{"formula": "Nb7Ni", "sg": "Im-3m, #229", "xc": "PET-OMat-S (machine-learned potential)", "mean atomic volume [Å^3/atom]": 17.4}
{"formula": "InGa2TeSe2", "case": "two-dimensional structure", "xc": "DFT-r2SCAN", "remark": "doubtful", "EA [eV]": 3.86}
{"formula": "MgZrPdCd", "sg": "F-43m", "xc": "DFT-r2SCAN", "lowest q = 0 optical phonon frequency ν_opt (minus sign if imaginary) [cm⁻¹]": 86.12}
{"formula": "WS3", "sg": "Pm-3m, #221", "case": "+0.5% [111] uniaxial strain", "xc": "PET-OMat-S (machine-learned potential)", "mean atomic volume [Å^3/atom]": 25.7}
{"formula": "Hf2Ru2SiGe3", "sg": "Amm2, #38", "xc": "DFT-r2SCAN", "mean atomic volume [Å^3/atom]": 16.0}
{"formula": "CaRhAs", "sg": "P42/mmc, #131", "xc": "PBEsol+DMFT", "largest lasting magnetic moment of any d shell in the paramagnetic regime [μB]": 0.119, "max. instantaneous d moment [μB]": 1.139, "quasiparticle mass renormalisation": 1.172}
{"formula": "LaF2I", "sg": "R-3m, #166", "case": "-1.5% (0001) biaxial strain", "xc": "r2SCAN+D3(BJ)", "strain-induced change in total energy [meV atom⁻¹]": 6.061, "average of the two in-plane principal stresses (tension taken as positive) [GPa]": -2.760}
{"formula": "CuFeS2", "sg": "I-4, #82", "case": "+1.5% [001] uniaxial strain", "xc": "optB88-vdW", "remark": "doubtful: the cell may not be fully relaxed", "maximum local spin moment [μB]": 2.783, "measured": "unstrained CuFeS2 (chalcopyrite, tetragonal, I-42d): ordered moment 3.85 μB (for Fe, powder neutron diffraction)"}
{"formula": "PbSi5Ge6", "sg": "P3m1, #156", "case": "under an applied pressure of 1.5 GPa", "xc": "HISS+SOC", "N(E) within ~0.4 eV of E_F [states/eV per atom]": 0.107}
{"formula": "HfSnTe4", "sg": "P-3m1, #164", "case": "under an applied pressure of 4 GPa", "xc": "r2SCAN+rVV10", "N(E) within ~0.4 eV of E_F [states/eV per atom]": 0.309}
{"formula": "TiVPtS6", "sg": "Cm", "xc": "r2SCAN+D3(BJ)", "shortest center-to-vertex distance in the Ti coordination polyhedron [Å]": 2.350, "longest center-to-vertex distance in the Ti coordination polyhedron [Å]": 2.522}
{"formula": "In", "sg": "Pm-3n, #223", "xc": "rMS-RPBEl", "mean atomic volume [Å^3/atom]": 27.1, "measured": "In (I4/mmm): volume 26.02 Å³/atom (diffraction)"}
{"formula": "CsHfBr3", "sg": "P63/mmc, #194", "xc": "DFT-r2SCAN", "calculated density [g cm⁻³]": 5.583, "⟨d_NN⟩ [Å]": 2.952, "a [Å]": 8.137, "c-axis lattice parameter [Å]": 5.717, "mean Br-site bond distance (CN = 2) [Å]": 2.769}
{"formula": "CdZnTe2", "sg": "P4/mmm, #123", "xc": "DFT-r2SCAN", "mean atomic volume [Å^3/atom]": 25.9}
{"formula": "CdAs2", "sg": "I4122, #98", "xc": "DFT-PBEsol", "remark": "doubtful: the gap is so narrow that the bands may be inverted", "reciprocal of the direction-averaged inverse hole effective mass [m_e]": 0.166, "measured": "hole mass 0.094 m_e (tetragonal, single crystal, longitudinal, cyclotron resonance)"}
{"formula": "ScMnGe", "sg": "Pnma", "xc": "optPBE-vdW", "remark": "not the ground state", "formation enthalpy [eV atom⁻¹]": -0.53}
{"formula": "Hf2CSe", "sg": "P63/mmc, #194", "xc": "OFR2", "N(E) within ~0.2 eV of E_F [states/eV per atom]": 0.171}
{"formula": "GaSe", "sg": "Fm-3m, #225", "xc": "DFT (LDA)", "mean atomic volume [Å^3/atom]": 19.6, "measured": "GaSe (P63/mmc): volume 24.24 Å³/atom (diffraction)"}
{"formula": "Sc4As3P", "sg": "Pm-3m, #221", "xc": "PET-OMat-S (machine-learned potential)", "remark": "without LO-TO splitting", "highest-frequency Γ mode without LO–TO splitting [cm⁻¹]": 251}
{"formula": "VSn3S4Te4", "sg": "C2", "xc": "DFT-PBEsol", "calculated density [g cm⁻³]": 5.420, "⟨d_NN⟩ [Å]": 2.567, "a [Å]": 12.71, "length of lattice vector b [Å]": 7.617, "c-axis lattice parameter [Å]": 7.699, "conventional unit cell angle β [°]": 120.7}
{"formula": "Hf3Pd2Ni2P4", "sg": "Pm, #6", "xc": "SCAN+rVV10", "remark": "doubtful: it includes the strain energy of another functional's geometry", "formation enthalpy [eV atom⁻¹]": -1.03}
{"formula": "Li2MgZnN2", "sg": "R3m, #160", "xc": "DFT-r2SCAN", "CBM effective mass [m_e]": 0.22}
{"formula": "InAl4P4As", "sg": "I-4, #82", "xc": "RS-DDH", "theoretical energy band gap [eV]": 2.27}
{"formula": "TaMnAl2", "sg": "P4/mmm", "xc": "DFT-HSE06", "remark": "doubtful: it relaxed to a cell whose proportions differ from the given one's by over 8%", "polycrystalline shear wave velocity [km/s]": 3.090, "elastic-constant Debye temperature T_D [K]": 405.7}
{"formula": "Ba4Hf3RuO12", "sg": "P4/mmm, #123", "xc": "SevenNet-l3i5 (machine-learned potential)", "remark": "without LO-TO splitting", "highest-frequency Γ mode without LO–TO splitting [cm⁻¹]": 688}
{"formula": "Pb2STe", "sg": "R-3m", "case": "R3m order with 50% unlike pairs", "xc": "PET-OMAD-S (machine-learned potential)", "mean atomic volume [Å^3/atom]": 29.4}
{"formula": "MgRuNi2C", "sg": "P4/mmm, #123", "xc": "DFT-HSE06", "theoretical energy band gap [eV]": 0.00}
{"formula": "PtAgCuAl", "sg": "Pmmm", "xc": "OFR2", "mean atomic volume [Å^3/atom]": 14.2}
{"formula": "Mo4Mn5CrNi2", "sg": "C2/m, #12", "xc": "DFT-HSE06", "N(E) within ~0.4 eV of E_F [states/eV per atom]": 0.636, "arithmetic mean of the Voigt and Reuss shear moduli [GPa]": 119.9, "Hill Young's modulus E_H [GPa]": 317.6, "Voigt-Reuss-Hill Poisson ratio ν_VRH": 0.325, "longitudinal acoustic velocity (polycrystalline average) [km/s]": 6.943, "polycrystalline shear wave velocity [km/s]": 3.537}
{"formula": "MgNb2Pt9", "sg": "P4/mmm", "xc": "SOGGA", "N(E) within ~0.4 eV of E_F [states/eV per atom]": 0.538}
{"formula": "CoPt3Ni4", "sg": "Imm2, #44", "case": "+2% (100) biaxial strain", "xc": "DFT-PBEsol", "magnetization M [μB/atom]": 0.72}
{"formula": "L12 TaCo3", "case": "+1.5% [111] uniaxial strain", "xc": "DFT-r2SCAN", "theoretical energy band gap [eV]": 0.00}